Simulation summary

triclinic BiTaO4 was studied in r2SCAN meta-GGA, where its volume per atom equals 13.6 Å³/atom. Experimentally, BiTaO4 (Pnna) has a volume of 13.72 Å³/atom (diffraction).

PbCd3SeTe3 (Pmm2) was studied in r2SCAN meta-GGA, where its volume per atom equals 36.4 Å³/atom.

magnesium carbide (MgC2) (P42/mnm, #136) was studied in vdW-DF3-opt1 (remark: without LO-TO splitting), where its maximum zone-center phonon frequency (no LO-TO splitting) equals 1946 cm^-1.

tantalum iridium boride (TaIr2B4) (Immm, #71) was studied in SCAN+rVV10 (remark: doubtful: it includes the strain energy of another functional's geometry), where its E_form equals -0.35 eV/atom.

gold copper indium telluride (AuCuIn2Te4) (I-42m, #121) was studied in DFT (PBEsol), where its arithmetic mean of the Voigt and Reuss shear moduli equals 17.89 GPa, its VRH-averaged elastic modulus E equals 48.01 GPa, its C11 equals 65.07 GPa, its C12 equals 43.66 GPa, its C13 equals 43.31 GPa and its C33 equals 65.33 GPa.

Within DFT (PBEsol), chromium molybdenum iron silicide (CrMo2Fe6Si3) (Immm, #71) is found to have a density of states within about 0.4 eV of the Fermi energy of 0.912 states/eV per atom, an electron spin polarization in an energy window around E_F of 68.39 % and a maximum site-projected spin moment of 1.507 Bohr magnetons.

calcium iridium platinum silicide (CaIrPtSi2) (I-4m2, #119) was studied in DFT (PBEsol), where its bulk modulus B equals 151 GPa.

Within DFT (PBEsol), the Sr-Cu compound SrCu (R-3m, #166) (uniaxial [0001] strain of -1%) is found to have a lowest ω_opt(Γ) (< 0 if imaginary) of 72.46 cm^-1.

Within r2SCAN meta-GGA, MgSnN2 (I41/amd) (remark: doubtful) is found to have a hole eff. mass (directional harmonic avg.) of 0.879 mₑ.

LuGaCO (R-3m, #166) was studied in r2SCAN-L, where its calculated minimum vertical band gap equals 1.669 eV.

CdBe4S2Se3 (Imm2, #44) (uniaxial [010] strain of +3%) was studied in CAM-B3LYP, where its calculated minimum vertical band gap equals 6.005 eV.

Within PBE0@PBE, vacancy-ordered double perovskite Rb2SnBr6 (Fm-3m) (+0.75% biaxial strain in the (001) plane) is found to have a calculated band-gap energy of 3.05 eV.